DFT results

Compound  Symmetry  Case  Functional  Remark  Result  observed
KBBF (KBe2BO3F2)  -  -  HSE06@PBE  -  calculated max. energy gap near EF 7.773 eV; calculated occupied-unoccupied gap 7.773 eV  optical gap 8.43 eV (UV absorption edge)
In2AlAs3  Pm  -  DFT (r2SCAN)  -  hole conductivity effective mass (directional harmonic mean) 0.126 mₑ  -
Y2InN3  I4/mmm  V_N[0] (next to 4 In and 2 Y), pure-element reservoirs, 30-atom supercell  RPBE  doubtful: it includes the strain energy of another functional's geometry  defect formation enthalpy ΔHf 1.08 eV  -
Ga2AlP2As  P3m1  (11-20) surface, 4.0 Å thin film  SCAN  -  ionisation energy 5.86 eV  -
hafnium trisulfide (HfS3)  P21/m  2D sheet, thickness of 2 layers  PET-OMat-S+D3(BJ) (machine-learned potential)  -  cleavage energy 0.39 J m⁻²  -
AlInGa2S6  R3  Ge_Ga (site 1 of 2), site fraction 1/6  hybrid DFT (HSE06)  doubtful  total magnetization of the cell 0.500 μ_B; maximum site-projected spin moment 0.110 μ_B  -
Ta2NbSi6  C222  -  vdW-DF-C09  -  N(E) within ~0.2 eV of EF 0.345 states/eV per atom  -
WMoTe4  P-6m2  As_Te (next to 3 W), site fraction 1/16  DFT (PBE)  -  calculated max. energy gap near EF 0.502 eV; calculated occupied-unoccupied gap 0.000 eV  -